Zr4TiNb3Ge4 in I-42m
functional: MACE-MPA-0 (machine-learned potential)
transverse speed of sound in a polycrystal: 3.095 km/s
elastic Debye temperature: 388.0 K

Li3TaSSe3 in R3m
functional: HLE16
calculated smallest direct gap: 2.930 eV

Zn3SSe2 in I-4m2
functional: DFT (PBEsol)
remark: doubtful
lattice thermal conductivity along the c axis at 300 K: 14.25 W/(m K)

SrO3 in Aea2
functional: DD-r2SCANH
calculated smallest direct gap: 6.568 eV

Ba2SrSeO6 in Fm-3m
functional: hybrid DFT (HSE06)
formation energy: -2.14 eV per atom

Cu3Au-type Pt3In
functional: DFT (r2SCAN)
lowest optical phonon at the zone centre (negative if imaginary): 98.94 cm⁻¹
electron-phonon coupling constant λ: 0.434
electrons' mean free path at 300 K: 5.457 nm

BeGeN2 in I-42d
functional: DFT (PBEsol)
remark: doubtful
electron effective mass: 0.37 electron masses

Ta2Mo3Ni in R-3m, lattice parameters set to Ta2V3Ni values
functional: DFT (PBEsol)
resistivity times mean free path, ρλ (along c): 9.490 10⁻¹⁶ Ω m²

NiAl5 in P-3m1
functional: DFT (PBEsol)
lowest optical phonon at the zone centre (negative if imaginary): 82.07 cm⁻¹

CaZrGe2O7 in C2
functional: DFT (PBEsol)
highest zone-centre vibration of the computed cell: 865.6 cm⁻¹

Cs2TeO4 in I-42m
functional: SCAN+rVV10
calculated smallest direct gap: 3.576 eV

Fe5NiGa2 in I4/mmm
functional: CHGNet 0.3.0 (machine-learned potential)
remark: without LO-TO splitting
highest zone-center phonon: 199 cm⁻¹

KRbS in P63/mmc
functional: DFT (LDA)
lowest optical phonon at the zone centre (negative if imaginary): 52.22 cm⁻¹

HfScAu8Zn2 in P-1
functional: DFT (PBEsol)
longitudinal speed of sound in a polycrystal: 3.593 km/s
transverse speed of sound in a polycrystal: 1.597 km/s
elastic Debye temperature: 208.6 K

Cu2InGaSe2O2 in Fmm2
functional: hybrid DFT (HSE06)
volume: 17.5 Å³ per atom

MgO in Fm-3m, -0.8% uniaxial strain along [110]
functional: DFT (PBEsol)
calculated band gap: 4.64 eV
experiment: unstrained MgO (Fm-3m): band gap 7.8 eV

Rb2Ca2PAs in P4mm
functional: hybrid DFT (HSE06)
calculated band gap: 2.14 eV

V2MoO8 in Cmm2, uniaxial [001] strain of -1%
functional: CAM-B3LYP
calculated band gap: 5.13 eV

BeCd3SeTe3 in Cm
functional: PET-OMAD-S (machine-learned potential)
lowest optical phonon at the zone centre (negative if imaginary): 26.02 cm⁻¹

BaCu4As2 in Cmmm, at 15 GPa
functional: PET-OMAD-S (machine-learned potential)
remark: without LO-TO splitting
highest zone-center phonon: 308 cm⁻¹

NaErO2 in I4_1/amd
functional: SevenNet-l3i5 (machine-learned potential)
lowest optical phonon at the zone centre (negative if imaginary): 74.34 cm⁻¹

BeZnSe2 in P-4m2, uniaxially strained by +2% along [001], zero transverse strain
functional: DFT (r2SCAN)
calculated band gap: 2.88 eV

CdI2-type hafnium disulphide, uniaxial [1-100] strain of +1.2%
functional: HSE06+D3(BJ)
calculated smallest direct gap: 2.762 eV

Mg3Zr in P-6m2
functional: DFT (r2SCAN)
formation energy: 0.02 eV per atom

Eu2Cu2SiGe in P-6m2, on the lattice of Ca2Cu2SiGe
functional: HISS
remark: doubtful: it relaxed to a cell whose proportions differ from the given one's by over 8%; without LO-TO splitting
highest zone-center phonon: 315 cm⁻¹

TaSi2C3 in P3m1
functional: LAK
density of states within about 0.2 eV of the Fermi level: 0.316 states/eV per atom

Zr2InN in P63/mmc, -0.75% uniaxial strain along [0001]
functional: DFT (PBEsol)
remark: without LO-TO splitting
highest zone-center phonon: 527 cm⁻¹

Ag2CdGeSeTe3 in Cm, -1% uniaxial strain along [100]
functional: SG4
volume: 29.6 Å³ per atom

Cs2MoF5 in P4/mmm, biaxially strained by -0.75% in the (001) plane
functional: PET-OMat-S (machine-learned potential)
remark: not the ground state; without LO-TO splitting
highest zone-center phonon: 494 cm⁻¹

Mg2Sc2Ag3Zn in P-4m2
functional: DFT (r2SCAN)
density of states within about 0.2 eV of the Fermi level: 0.589 states/eV per atom

Cu2CdSiS2Se2 in Fmm2
functional: DFT (r2SCAN)
electron effective mass: 0.17 electron masses

Zr2TiAg in P4/mmm
functional: DFT (PBEsol)
density of states within about 0.2 eV of the Fermi level: 0.828 states/eV per atom
mean Fermi velocity: 2.604 10⁵ m/s
shear modulus (Hill average): 43.95 GPa
Young's modulus (Hill average): 116.6 GPa
elastic constant C11: 172.3 GPa
elastic constant C12: 56.24 GPa